DFT results

TM gives PdCoO2 delafossite (uniaxial strain ∥ [0001]: +1.5%) a DOS within ~0.2 eV of EF of 0.149 states/eV per atom. DFT-LDA predicts that NaLiCu2Br4 (space group I222, No. 23) has an electron effective mass m* of 0.51 mₑ. r2SCAN+rVV10 predicts that Ti4NiAg (space group Cmmm, No. 65) (lattice fixed to that of Ti4PdAg) has a DOS within ~0.2 eV of EF of 0.631 states/eV per atom. WC predicts that LuCo4Au (space group F-43m, No. 216) has a spin polarization ratio near the Fermi energy of -81.27 % and a max. atomic spin moment ms of 1.501 Bohr magnetons. DFT (PBEsol) gives Y3IrZn2 (space group P4/mmm, No. 123) an atomic volume of 21 A^3/atom. r2SCAN meta-GGA predicts that Mg2Pb3 (space group R-3m) (+1.2% shear strain between [0001] and [11-20]) (remark: without LO-TO splitting) has a highest Γ-point phonon frequency of 204 cm-1. HSEsol gives Mn2Pd3Cu (space group P4/mmm, No. 123) (remark: doubtful: it relaxed to a cell whose proportions differ from the given one's by over 8%) a DOS within ~0.4 eV of EF of 0.212 states/eV per atom and a max. atomic spin moment ms of 4.439 Bohr magnetons. HSE06 hybrid DFT gives ZrTiTa2Ge2 (space group I4mm, No. 107) an atomic volume of 18 A^3/atom. MACE-MPA-0 (machine-learned potential) gives TiNiZnIn (space group F-43m, No. 216) a VRH shear modulus G of 44.03 GPa, a Hill-averaged Young's modulus of 117.7 GPa, an elastic stiffness coefficient c11 of 145.0 GPa, an elastic stiffness coefficient c12 of 108.0 GPa, an elastic stiffness coefficient c44 of 77.64 GPa and a Hill-averaged Poisson ratio of 0.337. MS1 gives NbNi4 (space group I4/m, No. 87) an atomic volume of 12 A^3/atom. AM05 gives Mo3Ge4Si2 (space group C222, No. 21) a formation energy per atom of -0.3 eV atom⁻¹. GFN1-xTB (tight binding) predicts that zinc-blende SiGe ([001]–[110] shear strain: +3.6%) (remark: without LO-TO splitting) has a highest Γ-point phonon frequency of 341 cm-1. As measured, Si0.5Ge0.5 (diamond-type random alloy, Fd-3m) has a highest zone-centre phonon of 490 cm⁻¹ (film, 300 K, Raman scattering).